compound; symmetry; theory; result; expt.
AuAcSe₂; R3̄m; r2SCAN; E_form -1.2 eV atom⁻¹; -
SrTeBr; P4/nmm; r2SCAN+rVV10; magnetization M 0.0 μB/atom; -
lithium magnesium nitride; F4̄3m; HSE06; V/N 10 Å3/atom; -
tetragonal thallium(I) perrhenate; -; r2SCAN; "ρ_calc 6.89 g/cm³; formation energy ΔEcp relative to the most competing phases -171 meV/atom; cohesion energy 5.16 eV atom⁻¹"; TlReO4 (phase not stated): density = 6.89 g/cm³
Bi₃Se₄Br; C2/m; r2SCAN+rVV10; magnetization M 0.0 μB/atom; -
AgSbI4; P2/c; HSE06; computed direct band gap 2.24 eV; -
MgSbAsO₆; P312; HSE06; E_form -1.7 eV atom⁻¹; -
RhLaSi; P2₁3; r2SCAN; magnetization M 0.0 μB/atom; -
HfOS; P213; r2SCAN+rVV10; magnetization M 0.0 μB/atom; -
SbF3; Cmcm; the Bethe-Salpeter equation (on r2SCAN's bands); "S1 exciton binding energy (BSE) 1.523 eV; energy offset ΔE of the lowest optically bright exciton from the lowest singlet state 1218 meV; exciton singlet–triplet splitting 749.0 meV"; -
CsCl-type PbLi; -; PBEsol, at 300 K with vibrations; PBEsol volume at 300 K including vibrational effects 22.28 Å3/atom; volume = 21.84 Å³/atom (diffraction)
YTlCs₂Cl₆; Fm3̄m; the Bethe-Salpeter equation (on r2SCAN's bands); "total oscillator strength of the first bright excitonic transition 1.37 per nm³; exciton singlet–triplet splitting 548.4 meV; S1 exciton binding energy (BSE) 0.786 eV; energy offset ΔE of the lowest optically bright exciton from the lowest singlet state 0.000 meV"; -
ScTiN2; I41/amd; PBEsol; magnetization M 0.0 μB/atom; -
BiKTe; P4/nmm; HSE06; computed E_gap 0.0 eV; -
CoSbTe; Pmn2₁; r2SCAN, for the best-conducting or the mean polarisation; "photon energy at which the interband ε2 reaches 1 for the best-conducting or the mean polarization 0.57 eV; lowest plasmon resonance energy (max-conductivity or avg. polarization) 18.57 eV"; -
NbK₃S₄; I4̄3m; HSE06; computed E_gap 3.1 eV; -